Q: What does PBEsol give for AlGa2InP4 in Pm?
A: The average volume per atom is 21.4 Å³ per atom.

Q: What does PBEsol give for scheelite-type O4RbTc in I41/a?
A: The average volume per atom is 18.5 Å³ per atom.
When O4RbTc (I41/a) is measured, the volume is 18.70 Å³/atom (diffraction).

Task: estimate the PBE result for the (010) facet of Ge2NiPt in Pmc21 (17.9 Å film) (remark: doubtful: it includes the strain energy of another functional's geometry).
Answer: surface energy γ 1.66 J/m2

Q: What does r²SCAN+SOC give for the (110) facet of zinc-blende BiTl (14.5 Å film) (remark: doubtful: it includes the strain energy of another functional's geometry)?
A: The surface energy γ is 0.24 J/m2.

Task: estimate the PW91 result for the (010) facet of AsIn3PSb in Imm2 (4.4 Å film) (remark: doubtful: it includes the strain energy of another functional's geometry).
Answer: surface energy γ 0.35 J/m2

Q: What does PW91 give for the (11-20) facet of CuPt-ordered AlAs2Ga (10.0 Å film)?
A: The electron affinity χ is 4.27 eV.

Task: estimate the SevenNet-0+D3(BJ) (machine-learned potential) result for the (001) facet of ReSTe in F-43m (5.1 Å film).
Answer: surface energy γ 0.64 J/m2

Task: estimate the optB88-vdW result for HfZrTi2N2 in Cmmm (remark: doubtful: it includes the strain energy of another functional's geometry).
Answer: formation energy -1.43 eV per atom

Q: What does PET-OMAD-S (machine-learned potential) give for a neutral oxygen monovacancy in O2Te in P43212 (24-atom cell, Te-rich)?
A: The ΔE_f is 1.09 eV.

Task: estimate the optB88-vdW result for AlB2BaO7Sc in R3.
Answer: effective mass of electrons 0.58 m0

Task: estimate the LDA result for the (11-20) surface of Pb2CGe in R3m (8.2 Å film).
Answer: electron work function 4.10 eV

Q: What does PBE give for a free-standing 2D crystal of BiSbSnTe4?
A: The electron affinity χ is 4.38 eV.

Task: estimate the PBEsol result for the (11-20) surface of In2PAs in P3m1 (8.4 Å film).
Answer: surface energy γ 0.52 J/m2

Q: What does HSE06@PBE give for a lithium atom occupying a sodium lattice site in H6Na2Pt in Fm-3m (1 in 8)?
A: The calculated maximum bandgap in the neighbourhood of the Fermi energy is 4.402 eV and the calculated HOMO-LUMO gap is 4.402 eV.

Q: What does PBEsol give for CdMg2O2S2Zn in Pm?
A: The effective mass of electrons is 0.21 m0.

Task: estimate the PBE result for Cu substituting for Ni in YNi2Si2 in I4/mmm (10% Cu).
Answer: DOS near E_F (about ±0.4 eV) 0.567 states/eV per atom

Q: What does HSE06@PBE give for AlB2GaN4 in P3m1?
A: The calculated maximum bandgap in the neighbourhood of the Fermi energy is 4.890 eV and the calculated HOMO-LUMO gap is 4.890 eV.

Task: estimate the r2SCAN result for a neutral hydrogen interstitial in Ag3CuI4 in P-43m (32-atom cell, from the pure elements) (remark: doubtful: it includes the strain energy of another functional's geometry).
Answer: ΔE_f 1.34 eV

Task: estimate the HSEsol result for the (11-20) facet of O3ScY in P3m1 (7.1 Å film).
Answer: calculated band gap 4.19 eV
Measurements on O3ScY (phase not stated) find a band gap of 5.8 eV (film, co-sputtered on Ge).

Q: What does optB88-vdW give for S5Se3Sn4 in Cm?
A: The hole effective mass (harmonic mean over directions) is 0.772 m0.

Task: estimate the LDA result for the (10-10) facet of kagome FeGe (15.6 Å film).
Answer: electron work function 4.81 eV

Task: estimate the PBEsol result for the (11-20) surface of B2NP in R3m (7.2 Å film).
Answer: valence band maximum below the vacuum level 5.02 eV

Q: What does PBEsol+SOC give for a (100) film of TaAl3 (about 8 Å thick, with Pd for the outermost Al)?
A: The DOS near E_F (about ±0.2 eV) is 0.833 states/eV per atom.

Q: What does LDA give for the (001) facet of PtSn4 in Ccce (12.7 Å film)?
A: The surface energy γ is 0.87 J/m2.

Task: estimate the PBE+D3(BJ) result for a sheet of TaNI in P3m1 (2 layers).
Answer: cleavage energy E_cl 0.60 J/m2

Q: What does r2SCAN give for a zinc atom occupying an aluminum lattice site in Heusler AlRu2Ti (1 in 8)?
A: The energy of substitution is 1.87 eV.

Q: What does PET-OMAD-S (machine-learned potential) give for a free-standing 2D crystal of NbSe2 in P63/mmc (1 layer) (remark: doubtful: it includes the strain energy of another functional's geometry)?
A: The formation energy is -0.86 eV per atom.

Q: What does optB88-vdW give for the (100) surface of Hf2N2O in C2/m (11.1 Å film) (remark: doubtful: it includes the strain energy of another functional's geometry)?
A: The surface energy γ is 1.96 J/m2.

Task: estimate the PBE0@PBE result for the (11-20) facet of AlInS3 in R3c (12.6 Å film).
Answer: valence band maximum below the vacuum level 7.16 eV

Task: estimate the PBE result for a (110)-oriented film of Al2CoNi (about 10 Å thick, with Cu for the outermost Al).
Answer: electron work function 4.80 eV

Q: What does PBE+D3(BJ) give for As substituting for Te in Sn2SSe2Te in P3m1 (under -1% of biaxial strain in the (0001) plane (on the ordered crystal's own axes), 1 in 4)?
A: The DOS near E_F (about ±0.4 eV) is 0.254 states/eV per atom.

Task: estimate the PBEsol result for Ge2O6Ti in C2.
Answer: average distance from Ge to its 4 nearest neighbors 1.753 angstrom and average distance from Ti to its 4 nearest neighbors 1.809 angstrom